TaCs3Te2Po2 (space group Fmm2) by r2SCAN (remark: without LO-TO splitting) -> top zone-centre optical mode 218 cm-1
Ag2CaSnCl6 (space group R3), on the lattice of Ag2PbSnCl6 by r2SCAN (remark: without LO-TO splitting) -> top zone-centre optical mode 222 cm-1
Sr2AsI (space group R-3m), -1.5% uniaxial strain along [1-100] by HSE06 (remark: without LO-TO splitting) -> top zone-centre optical mode 157 cm-1
NaCl-type GaN, -2% biaxial strain in the (111) plane by PET-OMat-S+D3(BJ) (machine-learned potential) (remark: without LO-TO splitting) -> top zone-centre optical mode 273 cm-1 [experiment: unstrained GaN (F-43m): highest zone-centre phonon = 552 cm⁻¹]
Hf2N2S (space group I4/mmm) by HSE06 (remark: without LO-TO splitting) -> top zone-centre optical mode 667 cm-1
Zn2Mg5O7 (space group I4/mmm) by PET-MAD-S 1.6+D3(BJ) (machine-learned potential) (remark: without LO-TO splitting) -> top zone-centre optical mode 686 cm-1
Ga2NiZr6 (space group P-62m), at 2 GPa by PET-MAD-S 1.6 (machine-learned potential) (remark: without LO-TO splitting) -> top zone-centre optical mode 219 cm-1
ZnPbTe2 (space group P-4m2) by WC (remark: without LO-TO splitting) -> top zone-centre optical mode 177 cm-1
LuSeCl (space group F-43m) by SevenNet-0+D3(BJ) (machine-learned potential) (remark: without LO-TO splitting) -> top zone-centre optical mode 194 cm-1
YSeO3F (space group P2_1/m) by PBEsol (remark: without LO-TO splitting) -> top zone-centre optical mode 838 cm-1
PbSn6Si3 (space group R3m), on the lattice of Sn6GeSi3 by r2SCAN (remark: without LO-TO splitting) -> top zone-centre optical mode 354 cm-1
SnZn2SiN4 (space group I-4) by MACE-MPA-0 (machine-learned potential) (remark: without LO-TO splitting) -> top zone-centre optical mode 733 cm-1
PbHgCa2 (space group Fm-3m), on the lattice of Ca2HgGe by LDA (remark: without LO-TO splitting) -> top zone-centre optical mode 211 cm-1
SiP (space group R-3m), at 4.5 GPa by SevenNet-l3i5+D3(BJ) (machine-learned potential) (remark: without LO-TO splitting) -> top zone-centre optical mode 527 cm-1 [experiment: SiP (Cmc21) at ambient pressure: highest zone-centre phonon = 554 cm⁻¹ (polarised Raman)]
Sr4As2N (space group I4/mmm) by PET-OMat-S (machine-learned potential) (remark: without LO-TO splitting) -> top zone-centre optical mode 370 cm-1
GeSn3S7Se (space group P3m1) by rVV10 (remark: without LO-TO splitting) -> top zone-centre optical mode 335 cm-1
Nb3Rh (space group Pm-3n) by HSE06 (remark: without LO-TO splitting) -> top zone-centre optical mode 327 cm-1
Al4Co3Pt (space group P4/mmm) by PET-OMat-S (machine-learned potential) (remark: without LO-TO splitting) -> top zone-centre optical mode 382 cm-1
Ir2CaGe2 (space group I4/mmm) by r2SCAN (remark: without LO-TO splitting) -> top zone-centre optical mode 279 cm-1
NiWO4 (space group P2/c) by MACE-MPA-0 (machine-learned potential) (remark: not the ground state; without LO-TO splitting) -> top zone-centre optical mode 836 cm-1 [experiment: highest zone-centre phonon = 891 cm⁻¹ (wolframite, monoclinic, powder, Raman)]
GaInAg2Se2Te2 (space group C2), +1% biaxial strain in the (001) plane by PET-OMAD-S+D3(BJ) (machine-learned potential) (remark: without LO-TO splitting) -> top zone-centre optical mode 226 cm-1
GaNb (space group Cmcm) by HSE06 (remark: without LO-TO splitting) -> top zone-centre optical mode 305 cm-1
VCo (space group Pm-3m) by MACE-MPA-0 (machine-learned potential) (remark: without LO-TO splitting) -> top zone-centre optical mode 173 cm-1
Te2As2S (space group R-3m) by LDA (remark: without LO-TO splitting) -> top zone-centre optical mode 236 cm-1
HgCdMg2Te4 (space group P3m1), +2% biaxial strain in the (0001) plane by HSE06 (remark: without LO-TO splitting) -> top zone-centre optical mode 258 cm-1
Sn2TiS5Se (space group P3m1) by rVV10 (remark: without LO-TO splitting) -> top zone-centre optical mode 343 cm-1
Zn2Hg2BeS5 (space group R3m) by r2SCAN (remark: without LO-TO splitting) -> top zone-centre optical mode 612 cm-1
AgY2NaSe4 (space group P2/m) by SevenNet-l3i5 (machine-learned potential) (remark: without LO-TO splitting) -> top zone-centre optical mode 208 cm-1
famatinite Cu3SbS4 (space group I-42m), +2.4% biaxial strain in the (100) plane, other dimensions held by r2SCAN (remark: without LO-TO splitting) -> top zone-centre optical mode 291 cm-1 [experiment: Cu3SbS4 (I-42m): highest zone-centre phonon = 344 cm⁻¹ (film, Raman)]
PtHfO4 (space group I4_1md) by WC (remark: without LO-TO splitting) -> top zone-centre optical mode 781 cm-1
Hg3S2Se (space group Cmc21) by PBEsol (remark: without LO-TO splitting) -> top zone-centre optical mode 275 cm-1
Al3RuNb2 (space group R-3m) by PET-OMAD-S (machine-learned potential) (remark: without LO-TO splitting) -> top zone-centre optical mode 519 cm-1